Simulation summary

trirutile iron(III) tellurate; PBE; net moment 0.00 μB/atom
tetragonal MnTh₂Si₂ (P4/mbm); r2SCAN; largest atomic moment 4.07 μB; magnetisation 0.00 T; size of the spin polarisation at Fermi level 0.0 %; lead of parallel spins over the best other order -36 meV per magnetic atom
trigonal Au₃KSe₂ (P3̄m1), compare: mixture; PBEsol against the same mixture; energy in PBEsol above the mixture of its competing phases 31 meV per atom
TaGeB (Cmcm); PBE; volume 12.7 Å³/atom
elemental silicon-II; PBE; density 3.04 g/cm³; energy above competing phases 290 meV/atom; cohesive energy 4.27 eV/atom; states at Fermi level 0.36 per eV per atom; vs experimental value: Si (Fd-3m): cohesive energy = 450 kJ/mol (heat of vaporisation); Si (phase not stated): density = 2.33 g/cm³ (p+ diffused layer)
tetragonal MnGa₂S₄ (manganese gallium sulfide) (I4̄); r2SCAN; calculated band gap 2.46 eV; vs experimental value: band gap = 3.47 eV (single crystal, in the basal plane, spectroscopic ellipsometry)
tetragonal Ga₂BeS₄ (I4̄); r2SCAN; density 3.42 g/cm³; energy above competing phases 6 meV/atom; cohesive energy 3.98 eV/atom
trigonal RuNiLiF₆ (P312); HSE06; calculated band gap 2.75 eV
trigonal LaLiO₂ (P3m1); r2SCAN+rVV10; energy of formation -2.92 eV/atom
orthorhombic LiAlS₂ (lithium aluminum disulfide) (Pna2₁); DD-r2SCANH; calculated band gap 6.35 eV
tetragonal CuRa₂NaO₄ (I4/mmm); r2SCAN; volume 17.1 Å³/atom
VFe2B2 (Pmmn); PBE; density 6.55 g/cm³; energy above competing phases 67 meV/atom; cohesive energy 6.00 eV/atom; states at Fermi level 0.53 per eV per atom
orthorhombic WO₂Cl₂ (tungstyl chloride) (Pmc2₁); r2SCAN+D4; density 4.01 g/cm³; vs experimental value: WO2Cl2 (orthorhombic): density = 4.67 g/cm³ (298 K)
rhombohedral CrF₃ (chromic fluoride) (R3̄c); r2SCAN+U+rVV10; volume 11.2 Å³/atom
tetragonal thallium indium telluride; HSE06; energy of formation -0.47 eV/atom
rhombohedral Lu₂NaRbO₄ (R3̄m); r2SCAN+rVV10; energy of formation -3.06 eV/atom